Calculated properties

At the DFT (PBE) level, a freestanding sheet of TiCl₃ (titanium trichloride) shows a net spin moment of 0.25 Bohr magnetons per atom. According to DFT (PBE), tetragonal W₂CoAl₅ intermetallic (space group P4/mmm, no. 123) has a net spin moment of 0.20 Bohr magnetons per atom. At the MS2 level, V3O4 (space group Fd-3m) (+1.2% biaxial strain in the (001) plane) (remark: doubtful: the cell isn't fully relaxed) shows a net spin moment of 1.00 Bohr magnetons per atom. At the DFT (PBE) level, orthorhombic RuCo₅ intermetallic (space group Amm2, no. 38) shows a net spin moment of 1.17 Bohr magnetons per atom. At the r2SCAN meta-GGA level, spinel magnesium cobaltite shows a net spin moment of 0.00 Bohr magnetons per atom. According to DFT (PBEsol), trigonal CrWSb₂ (chromium tungsten antimonide) (space group P3̄m1, no. 164) has a net spin moment of 0.93 Bohr magnetons per atom. At the r2SCAN meta-GGA level, cubic Mn₆AlGaC₂ (manganese aluminum gallium carbide) (space group Fm3̄m, no. 225) (spins ferromagnetic) shows a net spin moment of 1.67 Bohr magnetons per atom. At the optB88-vdW level, hexagonal HfMn₆Sn₆ intermetallic (space group P6/mmm, no. 191) shows a net spin moment of 0.97 Bohr magnetons per atom. At the DFT (PBE) level, orthorhombic BaMn₂Zn₃ intermetallic (space group Cmcm, no. 63) shows a net spin moment of 1.11 Bohr magnetons per atom. At the DFT (PBE) level, rhodochrosite (manganese carbonate) (+2% biaxial strain in the (10-10) plane, other dimensions held) shows a net spin moment of 0.00 Bohr magnetons per atom. At the DFT (PBE) level, rhombohedral Co₃Pd₂Ni₂ intermetallic (space group R3m, no. 160) (+1.6% biaxial strain in the (0001) plane, other dimensions held) shows a net spin moment of 1.04 Bohr magnetons per atom. According to r2SCAN meta-GGA, cubic MgMn intermetallic (space group Pm3̄m, no. 221) has a net spin moment of 0.00 Bohr magnetons per atom. According to DFT (PBEsol), orthorhombic MoAl₄ intermetallic (space group Immm, no. 71) has a net spin moment of 0.08 Bohr magnetons per atom. According to r2SCAN meta-GGA, rhombohedral Na₂Mn₃BiO₈ (sodium manganese bismuth oxide) (space group R3̄m, no. 166) has a net spin moment of 0.00 Bohr magnetons per atom. According to DFT-LDA, VW2MoSe8 (space group P-6m2) has a net spin moment of 0.04 Bohr magnetons per atom. At the DFT-LDA level, tetragonal TiTaCo₆ intermetallic (space group P4/mmm, no. 123) (+1.5% biaxial strain in the (100) plane) shows a net spin moment of 0.01 Bohr magnetons per atom. According to DFT-LDA, cubic TaNi intermetallic (space group Pm3̄m, no. 221) (on the lattice of TaRu) has a net spin moment of 0.00 Bohr magnetons per atom. According to DFT (PBEsol), trigonal Rh₂PtNi intermetallic (space group P3m1, no. 156) (remark: doubtful) has a net spin moment of 0.25 Bohr magnetons per atom. At the PBE+U level, Fe2BiAsO6 (space group R3) (spins alternating (10-11) planes) shows a net spin moment of 0.00 Bohr magnetons per atom. According to DFT (PBEsol), monoclinic FeNi₅O₆ (iron nickel oxide) (space group C2/m, no. 12) (+2% biaxial strain in the (001) plane) (remark: not the ground state) has a net spin moment of 1.10 Bohr magnetons per atom. According to DFT (PBEsol), tetragonal Fe₂Co₃Pt₃ intermetallic (space group P4mm, no. 99) (+1% uniaxial strain along [100], other dimensions held) has a net spin moment of 1.46 Bohr magnetons per atom. At the DFT (PBEsol) level, CrFeSTe (space group P3m1) shows a net spin moment of 0.02 Bohr magnetons per atom. According to DFT (PBEsol), tetragonal GdAuAl₃ intermetallic (space group I4mm, no. 107) has a net spin moment of 1.40 Bohr magnetons per atom. According to r2SCAN meta-GGA, FePd (space group R-3m) (spins alternating (0001) planes) has a net spin moment of 0.00 Bohr magnetons per atom. Experimentally, Fe0.5Pd0.5 (alloy, Fm-3m) has a saturation moment per atom of 1.586 μB. According to SCAN, α-manganese arsenide has a net spin moment of 1.71 Bohr magnetons per atom. As measured, MnAs (P63/mmc) has a saturation moment per atom of 1.7 μB (NiAs type, 0 K). At the LAK level, LaBi2FeO6 (space group R3) (at 20 GPa) shows a net spin moment of 0.50 Bohr magnetons per atom. According to DFT-LDA, tetragonal Fe₃Pt₂Ni₃ intermetallic (space group P4mm, no. 99) (remark: doubtful) has a net spin moment of 1.33 Bohr magnetons per atom. At the PBE+U level, monoclinic Na₂FeF₅ (sodium iron fluoride) (space group C2/c, no. 15) shows a net spin moment of 0.00 Bohr magnetons per atom. At the PBE+U level, orthorhombic GdPtIn₄ intermetallic (space group Pmma, no. 51) shows a net spin moment of 1.22 Bohr magnetons per atom. According to DFT (PBE), HfVCSi (space group R3m) has a net spin moment of 0.11 Bohr magnetons per atom. According to DFT (PBE), orthorhombic Cr₂PI (space group Pmn2₁, no. 31) has a net spin moment of 0.00 Bohr magnetons per atom. According to PBE+U, tetragonal MnFeF₄ (manganese iron fluoride) (space group P4̄m2, no. 115) has a net spin moment of 0.00 Bohr magnetons per atom.